First-principles data

We ran rev-vdW-DF2 on U3Si (I4/mcm) and found that its ΔE_f is -0.2 eV/atom. Measurements on U3Si (I4/mcm) find a formation enthalpy of -22 kcal/mol, or -0.239 eV/atom (298 K).
We ran DFT (PBE) on tetragonal Mo5Si3 (I4/mcm) and found that its a-axis lattice constant is 9.681 Å and its lattice parameter c is 4.920 Å. Experimentally, it has a = 9.648, c = 4.91 Å (W5Si3 type).
When chalcopyrite silver indium telluride is calculated with HSE06+D3, the a-axis lattice constant is 6.411 Å and the lattice parameter c is 12.586 Å. When AgInTe2 (I-42d) is measured, a = 6.42, c = 12.59 Å (chalcopyrite, 298 K).
We ran mBJ on avicennite (thallium(III) oxide) (on the r2SCAN structure) and found that its calculated E_g^dir is 0.40 eV. As measured, it has a band gap of 1.4 eV.
When Mo5Ge3 (P63/mcm) is calculated with r2SCAN0, the ΔE_f is 0.0 eV/atom.
When inverse Heusler Fe2CoGa is calculated with DFT (PBEsol), the ΔE_f is -0.2 eV/atom.
We ran LAK on orthoferrite SmFeO3 (Pnma) and found that its ΔE_f is -2.8 eV/atom. Experimentally, SmFeO3 (Pnma) has a formation enthalpy of -1367 kJ/mol (compiled experimental thermochemistry).
When lead hexaferrite (P63/mmc, No. 194) is calculated with hybrid DFT (HSE06), the calculated E_g^dir is 3.13 eV.
We ran G0W0 from PBE on gamma-cesium lead iodide (on the r2SCAN+rVV10 structure) and found that its calculated band gap is 2.8 eV.
We ran BLYP on Mg2GeSe4 (Pnma, No. 62) and found that its a-axis lattice constant is 13.872 Å, its b is 8.079 Å and its lattice parameter c is 6.488 Å.
We ran PET-OMat (a learned potential that was trained on PBE), at its own relaxed structure and not DFT's on aragonite-type lead carbonate and found that its ΔE_f is -1.4 eV/atom. Experimentally, it has a formation enthalpy of -699.1 kJ/mol (orthorhombic, 298 K).
We ran rev-vdW-DF2 on HoAu2 intermetallic (I4/mmm, No. 139) and found that its volume is 20 Å³/atom. In the lab, it shows a volume of 20.15 Å³/atom (diffraction).